[SCAN+rVV10] CsRbSn₂O₃ in R3̄m, (101̄0) plane strained biaxially by -1.6%: strain-induced change in total energy = 2.844 meV atom⁻¹, mean in-plane stress σ_∥ (positive = tensile) = -1.082 GPa
[Stillinger-Weber (force field)] Cd₂Hg₂SSe₃ in P3m1: minimum optical phonon frequency ω_min at the Γ point (imaginary modes negative) = 37.27 cm⁻¹
[GGA-PBEsol] RbPBr6 in C2/m, +3% biaxial strain in the (001) plane, other dimensions held: strain-induced change in total energy = 2.193 meV atom⁻¹, mean in-plane stress σ_∥ (positive = tensile) = 0.351 GPa
[r²SCAN] NiIn in P6/mmm, in the CuIn lattice: minimum optical phonon frequency ω_min at the Γ point (imaginary modes negative) = 78.00 cm⁻¹
[r²SCAN+D3(BJ)-ATM] Cd₃ZnO₄ in P4̄3m, (110) plane strained biaxially by +0.5%: calculated band gap = 0.19 eV; vs measured: unstrained Cd3ZnO4 (alloy, Fm-3m): optical gap = 2.8 eV
[GGA-PBEsol] Zn₂ZrN₂ in P3̄m1, in the Mg₂ZrN₂ lattice: minimum optical phonon frequency ω_min at the Γ point (imaginary modes negative) = -36.21 cm⁻¹
[PET-OMat-S+D3(BJ) (machine-learned potential)] In₄Bi₃SbS₄ in P1: V/N = 28.6 A^3/atom
[r²SCAN] GaSb6P2As5 in R3m: V/N = 28.2 A^3/atom
[TASK] Rb₂BaThS₄ in P2/m, in the Rb₂BaThSe₄ lattice: calculated band gap = 3.95 eV
[LDA] Cs₂TlCl₃ in Immm: V/N = 35.6 A^3/atom
[GW (G0W0 from r²SCAN)] delafossite AgInO₂ in R3̄m: calculated band gap = 1.74 eV; vs measured: optical gap = 1.9 eV (optical onset)
[PET-MAD-S 1.6 (machine-learned potential)] Sr₂ScLaIr in P4/mmm: minimum optical phonon frequency ω_min at the Γ point (imaginary modes negative) = 52.32 cm⁻¹
[SevenNet-l3i5 (machine-learned potential)] Co₂PbGe₂ in P3̄m1: minimum optical phonon frequency ω_min at the Γ point (imaginary modes negative) = -89.83 cm⁻¹
[r²SCAN] AuSn2 in Pnnm, +4.5% biaxial strain in the (010) plane (remark: without LO-TO splitting): highest phonon wavenumber at q = 0 (without LO–TO splitting) = 153 cm⁻¹
[HSE] BaIr₂BAs in I4mm: DOS within ~0.2 eV of E_F = 0.221 states/eV per atom
[LDA] Pb₇Se₆Te in R3m: hole eff. mass (directional harmonic avg.) = 0.572 m_e
[GGA-PBEsol] LiCu₃ in Pmm2: minimum optical phonon frequency ω_min at the Γ point (imaginary modes negative) = 98.39 cm⁻¹, electron-phonon coupling strength λ = 0.219, mean free path of electrons at 300 K = 20.58 nm
[rVV10] In₂AlGaP₃As in Cm, (010) plane strained biaxially by +0.5%: calculated min. direct gap = 0.748 eV
[r²SCAN] Sc₃AsS₂ in C2/m: DOS within ~0.4 eV of E_F = 0.440 states/eV per atom
[PET-OMat-S (machine-learned potential)] Fe₅Ga in C2/m, uniaxial [010] strain of +1.6%: strain-induced change in total energy = 1.755 meV atom⁻¹, stress along the uniaxial loading direction (positive for tension) = 2.971 GPa
[r²SCAN] Sr₃Hf₃Sb₂P₄ in P1̄ (remark: without LO-TO splitting): highest phonon wavenumber at q = 0 (without LO–TO splitting) = 319 cm⁻¹
[GGA-PBEsol] BaLa₂ZrO₆ in R3: m_e* = 0.59 m_e
[r²SCAN] TaMo in Cmme: DOS within ~0.2 eV of E_F = 0.665 states/eV per atom, mean carrier speed at the Fermi energy = 6.105 10⁵ m/s, Drude ħω_p (rms average over x, y and z) = 7.351 eV, direction-averaged ρλ = 6.909 10⁻¹⁶ Ω m²
[r²SCAN] Fe₃In in Pm3̄m: density = 8.447 g/cm^3, average nearest-neighbor distance = 2.697 angstrom, lattice parameter a = 3.815 angstrom, average of the 12 shortest interatomic distances from the In site = 2.697 angstrom
[WC] Ag2CdGeCl6 in R3: E_form = -0.90 eV atom⁻¹
[GGA-PBEsol] L21 TiCu₂Al, (001) plane strained biaxially by -1.6% (remark: without LO-TO splitting): highest phonon wavenumber at q = 0 (without LO–TO splitting) = 306 cm⁻¹
[GGA-PBEsol] AuGaSnS₄ in I4̄: C13 = 32.38 GPa, C33 = 58.39 GPa, C44 = 18.75 GPa, ν_H = 0.312, v_L (polycrystal) = 3.276 km s⁻¹, speed of sound (shear waves, polycrystal) = 1.711 km s⁻¹
[HSE] ZrTiPd in P4/nmm: C33 = 170.2 GPa, C44 = 69.76 GPa, ν_H = 0.323, v_L (polycrystal) = 5.330 km s⁻¹, speed of sound (shear waves, polycrystal) = 2.724 km s⁻¹, Debye temperature (elastic) = 347.3 K
[r²SCAN] Ca₂Zn₂GeSn in P6̄m2: bulk modulus B_0 = 51 GPa
[LDA] HfPt₂Se₅Te in Cm: hole eff. mass (directional harmonic avg.) = 0.673 m_e
[AM05+U] Cu₃CdZn₂O₆ in P3m1 (remark: doubtful): magnetization M = 0.24 μ_B/atom
[PET-OMat-S (machine-learned potential)] zinc-blende AlAs in F-43m: E_form = -0.48 eV atom⁻¹; vs measured: formation enthalpy = -27 kcal/mol